Calculated properties

When monoclinic Ag1 Cu1 Li3 O4 (Cm, no. 8) is calculated with PBEsol+DMFT, the computed bandgap energy is 0.00 eV.
We ran HSEsol on the (110) facet of cubic Al1 Ti1 Zr2 (Fm-3m, no. 225) (thickness t = 4.8 Å) and found that its computed bandgap energy is 0.00 eV.
When trigonal Bi1 Si1 Te3 (P-31m, no. 162) is calculated with r2SCAN+rVV10, the computed bandgap energy is 1.05 eV. As measured, Bi1 Si1 Te3 (R-3) has a band gap of 0.25 eV (infrared absorption edge).
When the (101) facet of tetragonal Cu1 Mg4 Ni1 (P4/mcc, no. 124) (thickness t = 8.0 Å) is calculated with DFT (r2SCAN), the computed bandgap energy is 0.00 eV.
We ran HISS on orthorhombic Au1 Bi1 (Fddd, no. 70) and found that its computed bandgap energy is 0.00 eV.
We ran DFT (r2SCAN) on a (001)-oriented film of Hf1 In2 (ca. 13 Å thick) and found that its computed bandgap energy is 0.00 eV.
When the (010) facet of MnP-type VS (thickness t = 7.9 Å) is calculated with HISS, the computed bandgap energy is 0.00 eV.
We ran HISS on the (110) facet of tetragonal Ir4 Sc3 Ti1 (P4/mmm, no. 123) (thickness t = 10.9 Å) and found that its computed bandgap energy is 0.00 eV.
We ran r2SCAN+D3(BJ)-ATM on the (100) facet of orthorhombic As2 Zr3 (Pnma, no. 62) (thickness t = 10.5 Å) and found that its computed bandgap energy is 0.00 eV.
When the (11-20) facet of rhombohedral As4 B1 Ga2 In1 (R3m, no. 160) (thickness t = 7.8 Å) is calculated with DFT (r2SCAN), the computed bandgap energy is 1.06 eV.
When the (110) surface of NbNi2Sn (Fm-3m) (6.5 Å film) is calculated with DFT (LDA), the computed bandgap energy is 0.00 eV. Experiment gives bulk NbNi2Sn (Heusler, Fm-3m) a band gap of 0 eV (a metal, no gap).
We ran hybrid DFT (HSE06) on the (0001) facet of rhombohedral S2 Sc3 (R-3c, no. 167) (thickness t = 5.8 Å) and found that its computed bandgap energy is 0.00 eV.
When tetragonal Ba1 Cr1 O4 (I41/a, no. 88) is calculated with DD-RSH-CAM, the computed bandgap energy is 5.92 eV. Experiment gives Ba1 Cr1 O4 (Pnma) a band gap of 2.63 eV.
When tetragonal Si2 Ta2 W1 (P4/mbm, no. 127) is calculated with DFT (r2SCAN), the computed bandgap energy is 0.00 eV.
When CrIr3Ru2 (Amm2) is calculated with DFT (PBEsol), the computed bandgap energy is 0.00 eV.
We ran DFT (r2SCAN) on monoclinic Al1 In1 Pd3 Pt3 (C2/m, no. 12) and found that its computed bandgap energy is 0.00 eV.
When the (11-20) facet of trigonal Al2 O6 W1 (P-31m, no. 162) (thickness t = 7.2 Å) is calculated with hybrid DFT (HSE06) (remark: doubtful: the cell's symmetry or starting geometry may have kept it from a lower structure), the computed bandgap energy is 3.54 eV.
When tetragonal ordered ScTa0.5Nb0.5Ge (P-4m2, no. 115) is calculated with HSEsol, the computed bandgap energy is 0.00 eV.
We ran HSE06@PBE on monoclinic InTaO4 and found that its computed bandgap energy is 5.47 eV.
When Hf2NbTe2 (I4/mmm) is calculated with SCAN+rVV10, the computed bandgap energy is 0.00 eV.
When the (10-10) facet of trigonal In2 N3 Sc1 (P-3m1, no. 164) (thickness t = 5.6 Å) is calculated with r2SCAN+D3(BJ)-ATM, the computed bandgap energy is 0.00 eV.
When the (100) surface of Rb2CrCl4 (I4/mmm) (7.4 Å film) is calculated with hybrid DFT (HSE06), the computed bandgap energy is 2.21 eV.
We ran HSE06+D3 on rhombohedral ordered SnCd0.25Hg0.75Se2 (R3m, no. 160) and found that its computed bandgap energy is 0.92 eV.
When the (10-11) facet of rhombohedral Au4 Nb1 (R-3m, no. 166) (thickness t = 10.0 Å) is calculated with DFT (PBEsol), the computed bandgap energy is 0.00 eV.
We ran HISS on the (010) facet of monoclinic Pb3 Se2 Sn1 Te2 (Cm, no. 8) (thickness t = 8.8 Å) and found that its computed bandgap energy is 1.49 eV.
When trigonal Ga1 N2 Y1 (P3m1, no. 156) is calculated with TM, the computed bandgap energy is 0.79 eV.
We ran HISS on the (001) surface of Zn2WO4 (C2/c) (6.5 Å film) (remark: doubtful: the cells may differ in a second way, such as a distortion that only some of them made, so their differences needn't come from the stated change) and found that its computed bandgap energy is 2.59 eV.
When the (110) surface of Hf3Cu (P4/mmm) (8.8 Å film) is calculated with MS-PBEl, the computed bandgap energy is 0.00 eV.
We ran hybrid DFT (HSE06) on the (110) facet of tetragonal Cu1 Pd4 (I4/mmm, no. 139) (thickness t = 5.8 Å) and found that its computed bandgap energy is 0.00 eV.
We ran HISS on the (100) facet of tetragonal Br2 Cl4 Rb2 Ti1 (I4/mmm, no. 139) (thickness t = 14.3 Å) and found that its computed bandgap energy is 3.72 eV.
When rhombohedral Ca3 N3 Si1 (R-3, no. 148) is calculated with DD-r2SCANH, the computed bandgap energy is 1.27 eV.
When the (110) facet of tetragonal Ge1 Rh2 Si1 Sr1 (P4/nmm, no. 129) (thickness t = 8.5 Å) is calculated with r2SCAN+SOC, the computed bandgap energy is 0.00 eV.